{"compound": "V6CN5", "space_group": "P-3m1", "method": "mBEEF", "atomic volume [Å^3/atom]": 8.7}
{"compound": "Ru3HfN4", "space_group": "Pm-3m, cubic", "method": "r2SCAN+D3(BJ)", "atomic volume [Å^3/atom]": 10.3}
{"compound": "γ-CuI", "space_group": "F-43m, cubic", "method": "DFT-LDA", "atomic volume [Å^3/atom]": 25.3, "experimental value": "volume 27.74 Å³/atom (diffraction)"}
{"compound": "Ta4SiC2As", "space_group": "P-6m2", "method": "rev-vdW-DF2", "atomic volume [Å^3/atom]": 14.0}
{"compound": "SnAlLa", "space_group": "P-6m2, hexagonal", "method": "HSE06 hybrid DFT", "atomic volume [Å^3/atom]": 26.5}
{"compound": "Ga2Zn2YSr", "space_group": "P-3m1, trigonal", "method": "SevenNet-l3i5 (machine-learned potential)", "atomic volume [Å^3/atom]": 22.8}
{"compound": "CsBiSTe", "space_group": "R3m", "method": "PBEsol0+SOC", "atomic volume [Å^3/atom]": 34.2}
{"compound": "ZrNbRuC", "space_group": "P-6m2", "method": "r2SCAN meta-GGA", "atomic volume [Å^3/atom]": 14.6}
{"compound": "Ga2Cd4AgNaSe8", "space_group": "Pm, monoclinic", "method": "MACE-MPA-0+D3(BJ) (machine-learned potential)", "atomic volume [Å^3/atom]": 27.4}
{"compound": "InNi2Ba2", "space_group": "R-3m, rhombohedral", "method": "HSEsol", "atomic volume [Å^3/atom]": 32.6}
{"compound": "Al3RhIrMo3", "space_group": "P3m1, trigonal", "method": "BLYP", "atomic volume [Å^3/atom]": 16.5}
{"compound": "hexagonal perovskite Ta4Ba5O15", "system": "-1.6% uniaxial strain along [1-100]", "method": "r2SCAN meta-GGA", "atomic volume [Å^3/atom]": 14.3, "experimental value": "unstrained Ta4Ba5O15 (P-3m1): volume 14.29 Å³/atom (298 K, diffraction)"}
{"compound": "ordered Sr0.5Ca0.5SbN", "space_group": "Pm, monoclinic", "method": "HSE06 hybrid DFT", "atomic volume [Å^3/atom]": 22.4}
{"compound": "Sn4PtPd", "space_group": "P4/mmm, tetragonal", "method": "WC", "atomic volume [Å^3/atom]": 22.5}
{"compound": "InGa2Sn", "space_group": "P4/mmm", "method": "OFR2", "atomic volume [Å^3/atom]": 22.0}
{"compound": "YZrInGa", "space_group": "P4mm", "method": "TPSS", "atomic volume [Å^3/atom]": 21.8}
{"compound": "Cd2PbRb2Se4", "space_group": "C2/m, monoclinic", "system": "+1% uniaxial strain along [010]", "method": "WC", "atomic volume [Å^3/atom]": 30.1}
{"compound": "PdZr2", "space_group": "C2/m, monoclinic", "method": "HSE06 hybrid DFT", "atomic volume [Å^3/atom]": 20.0, "experimental value": "PdZr2 (I4/mmm): volume 19.87 Å³/atom (diffraction)"}
{"compound": "PdTlKClBr3", "space_group": "Pm, monoclinic", "method": "DFT (PBEsol)", "atomic volume [Å^3/atom]": 32.0}
{"compound": "AgScO", "space_group": "P4/nmm, tetragonal", "method": "AM05", "atomic volume [Å^3/atom]": 15.4}
{"compound": "Te4Bi3AsSe2", "space_group": "Cm, monoclinic", "method": "vdW-DF-cx", "atomic volume [Å^3/atom]": 31.4}
{"compound": "Zn3Ge", "space_group": "Pm-3m, cubic", "method": "vdW-DF3-opt2", "atomic volume [Å^3/atom]": 15.9}
{"compound": "HfIr2In", "space_group": "I4/mmm", "method": "OFR2", "atomic volume [Å^3/atom]": 16.6}
{"compound": "Ag3CuNi", "space_group": "Cm, monoclinic", "system": "at 16 GPa", "method": "r2SCAN meta-GGA", "atomic volume [Å^3/atom]": 13.4}
{"compound": "ZrTiMo", "space_group": "P3m1", "method": "DFT (PBEsol)", "atomic volume [Å^3/atom]": 17.5}
{"compound": "TiMo2Ru", "space_group": "I4/mmm", "method": "PET-MAD-S 1.6 (machine-learned potential)", "atomic volume [Å^3/atom]": 15.3}
{"compound": "ordered Cd0.75Zn0.25S0.75Te0.25", "space_group": "Pm, monoclinic", "method": "DFT-LDA", "atomic volume [Å^3/atom]": 25.0}
{"compound": "trigonal BaSi2", "space_group": "P-3m1, trigonal", "system": "+0.75% biaxial strain in the (0001) plane", "method": "rMS-RPBEl", "atomic volume [Å^3/atom]": 26.0, "experimental value": "unstrained BaSi2 (P-3m1): volume 25.20 Å³/atom (diffraction)"}
{"compound": "ordered In0.6Al0.4P0.4As0.6", "space_group": "R3m, rhombohedral", "system": "+0.5% biaxial strain in the (0001) plane", "method": "DFT (PBEsol)", "atomic volume [Å^3/atom]": 25.1}
{"compound": "LiIrS2", "space_group": "P-3m1", "method": "PET-OMAD-S (machine-learned potential)", "atomic volume [Å^3/atom]": 15.6}
{"compound": "scheelite NbLaO4", "system": "+3% uniaxial strain along [001]", "method": "r2SCAN+SOC", "atomic volume [Å^3/atom]": 14.4, "experimental value": "unstrained NbLaO4 (C2/c): volume 13.95 Å³/atom (diffraction)"}
{"compound": "SnBa5S6", "space_group": "C2/m, monoclinic", "method": "HSE06 hybrid DFT", "atomic volume [Å^3/atom]": 31.5}